compound  symmetry  system  theory  remark  result  observed
Pb3CdS4  Pmmm  -  DFT-r2SCAN  -  d_max from Cd to its first coordination shell 2.944 Å  -
ZrSiO4  I-4m2  -  CHGNet 0.3.0 (machine-learned potential)  -  mean atomic volume 11.8 Å³ per atom  ZrSiO4 (I41/amd): volume = 10.97 Å³/atom (diffraction)
Ge3Si  R3m  +2.4% biaxial strain in the (11-20) plane  GFN1-xTB (tight binding)  -  lowest zone-centre optic mode frequency (negative when imaginary) 61.29 1/cm  -
1T-TiSe2  P-3m1  at 6 GPa  optB88-vdW  without LO-TO splitting  highest Γ-point phonon frequency 317 1/cm  -